formula & symmetry & system & theory & remark & result & measured \\
\hline
zinc molybdenum oxide & P21/c & - & PBEsol & without LO-TO splitting & highest phonon wavenumber at q = 0 (without LO–TO splitting) 998 cm⁻¹ & ZnMoO4 (P2/c): highest zone-centre phonon 878 cm⁻¹ (powder, FT-Raman) \\
ScAgSn & P63mc & - & r²SCAN & doubtful & phonon-limited basal-plane resistivity at 300 K 26.25 uOhm cm; 300 K lattice-scattering resistivity along c 74.18 uOhm cm; EPC constant λ 0.087; mean free path l_e of conduction electrons at 300 K 22.66 nm & - \\
RhPdNi2Ge2 & P4mm & - & PBEsol & - & average DOS within approximately ±0.2 eV of the Fermi level 0.389 states/eV per atom; polycrystalline shear modulus in the Voigt-Reuss-Hill approximation 61.72 GPa; polycrystalline Young's modulus (Hill) 168.2 GPa; second-order elastic constant C11 242.7 GPa; second-order elastic constant C12 190.6 GPa; second-order elastic constant C13 161.3 GPa & - \\
Al2PSbO8 & Cmmm & - & HSE06 & - & theoretical lowest direct band-gap energy E_dir 3.978 eV & - \\
FrGaO2 & I-42d & - & r²SCAN0 & - & mean atomic volume 18.2 Å3/atom & - \\
ordered Sr0.5Ba0.5Al & Amm2 & - & LDA & - & E_form -0.20 eV/atom & - \\
ZnS & P3m1 & +1% biaxial strain in the (11-20) plane & PBEsol+D3 & - & theoretical lowest direct band-gap energy E_dir 2.133 eV & unstrained ZnS (sphalerite, F-43m): band gap 3.6 eV (at Γ) \\
MgK2ZnH4F2 & I4/mmm & - & r²SCAN & doubtful: the cell and its end members may not have kept one structure & MgK2ZnF6–MgK2ZnH6 mixing energy (Fm-3m endmembers as reference) -8.610 meV atom⁻¹ & - \\
HfSiO4 & I41/amd & +1.5% biaxial strain in the (001) plane & PBEsol & - & lowest zone-center optical phonon frequency (negative if imaginary) 150.5 cm⁻¹; directionally averaged lattice thermal conductivity κ_L at 300 K 17.01 W m-1 K-1; lattice contribution to the thermal conductivity normal to the c axis at 300 K 15.60 W m-1 K-1; c-axis phonon thermal conductivity κ_ph at T = 300 K 19.83 W m-1 K-1; Tr(κ_L)/3 at 300 K with zero isotopic mass variance 17.11 W m-1 K-1 & unstrained HfSiO4 (I41/amd): thermal conductivity 11 W/(m K) (polycrystal, 295 K) \\
α-tungsten monocarbide & - & - & PBEsol & - & mean atomic volume 10.3 Å3/atom & volume 10.38 Å³/atom (300 K, diffraction) \\
Ta4ZnC2P & P-6m2 & - & LAK & - & average DOS within approximately ±0.2 eV of the Fermi level 0.308 states/eV per atom & - \\
AgAlGeSe2S2 & C2 & - & LDA & - & harmonic average of the effective mass of holes over crystal directions 0.336 m₀; AgAlGeSe4–AgAlGeS4 mixing energy (I-4 endmembers as reference) 3.598 meV atom⁻¹ & - \\
MgZn2N2 & P-3m1 & (0001) biaxial strain, ε = +1% & r²SCAN & - & a 3.344 Å; lattice parameter c 5.677 Å; density 5.529 g/cm³; mean NN distance 2.097 Å; minimum first-shell distance around Zn 2.034 Å; maximum first-shell bond length around zinc 2.034 Å & - \\
TiIrZnAl & F-43m & - & HSE06 & - & theoretical lowest direct band-gap energy E_dir 1.423 eV & - \\
CsLaTe2 & R3m & - & MACE-MPA-0+D3(BJ) (machine-learned potential) & without LO-TO splitting & highest phonon wavenumber at q = 0 (without LO–TO splitting) 133 cm⁻¹ & - \\
ordered Hg0.2Zn0.8Te & Imm2 & - & mBJ & - & theoretical band gap 1.67 eV & - \\
CdGeTeO6 & P312 & - & r²SCAN & - & harmonic average of the effective mass of holes over crystal directions 1.188 m₀ & - \\
ZrTi2Ni3Si3 & P3m1 & (0001) biaxial strain, ε = +3% & TASK & - & theoretical band gap 0.72 eV & - \\
InAl3Sb4 & I-42m & -1% biaxial strain in the (100) plane & HSE06 & - & theoretical lowest direct band-gap energy E_dir 1.736 eV & - \\
Cd2Si & Fm-3m & - & LDA & - & mean atomic volume 20.9 Å3/atom & - \\
Ga3NSbAs & Cc & - & HSE06 & - & average DOS within approximately ±0.4 eV of the Fermi level 0.037 states/eV per atom; Ga3NAs2–Ga3NSb2 mixing energy (Imm2 endmembers as reference) 18.14 meV atom⁻¹ & - \\
InAgZn & P-6m2 & - & r²SCAN & - & mean atomic volume 19.3 Å3/atom & - \\
GaAl2P3 & Imm2 & pressurized to 2 GPa & rSCAN & - & theoretical band gap 1.88 eV & - \\
MoW2Co & Ama2 & - & PBEsol & - & Mo3Co–W3Co mixing energy (Pm-3n endmembers as reference) -3.97 meV atom⁻¹; ν_H 0.298; polycrystalline longitudinal elastic wave velocity v_l 5.577 km s⁻¹; transverse sound velocity v_t of the polycrystalline aggregate 2.990 km s⁻¹; Debye temperature (elastic) 409.3 K & - \\